[hybrid DFT (HSE06)] RbK2NaCl4 (P2/m): calculated lowest direct bandgap = 6.142 eV, m_h* (harmonic average over directions) = 1.654 m0, modulus of rigidity (Hill average) = 9.52 GPa, polycrystalline Young's modulus (Hill) = 24.20 GPa, Poisson's ratio from the Hill-averaged bulk and shear moduli = 0.272, polycrystalline longitudinal sound velocity = 3.718 km/s
[hybrid DFT (HSE06)] Zn₂Li₂RbCsO₄ (C222, #21), +2% [001] uniaxial strain, lateral dimensions fixed: calculated lowest direct bandgap = 4.019 eV
[DFT (LDA)] BaAl₂O₄ (barium aluminum oxide) (P6₃22, #182), +3% [0001] uniaxial strain: calculated lowest direct bandgap = 3.971 eV [experiment: unstrained BaAl2O4 (P63): band gap = 5.8 eV (approximate)]
[GW (G0W0 from r2SCAN)] Ruddlesden–Popper Sr3Ti2O7 (I4/mmm): calculated lowest direct bandgap = 4.012 eV
[hybrid DFT (HSE06)] rock-salt GaN (Fm-3m), +2% uniaxial strain along [001]: calculated lowest direct bandgap = 3.838 eV [experiment: unstrained GaN (2H, P63mc): band gap = 3.39 eV (direct)]
[rVV10] Sb₂SnSe₅ (P1, #1), -0.8% equibiaxial strain in (001): calculated lowest direct bandgap = 0.997 eV
[DD-r2SCANH] ZnMgO₂ (P4/mmm, #123), at 10 GPa: calculated lowest direct bandgap = 6.364 eV [experiment: ZnMgO2 (alloy, P63mc): band gap = 4.5 eV (film)]
[revPBE0+SOC] Ga₂Cu₂SeTe₃ (C2, #5): calculated lowest direct bandgap = 1.727 eV
[evGW@r2SCAN] NaH₃N₃C₃O₃Cl (R3m, #160): calculated lowest direct bandgap = 9.620 eV
[M05] Cd₂Mg₃Se₅ (I4̄m2, #119): calculated lowest direct bandgap = 3.706 eV
[hybrid DFT (HSE06)] Ga₂Cu₂SO₃ (Cm, #8), fixed Cu₂In₂SO₃ cell: calculated lowest direct bandgap = 1.817 eV
[hybrid DFT (HSE06)] NaBrF2 (P63/mmc): calculated lowest direct bandgap = 3.180 eV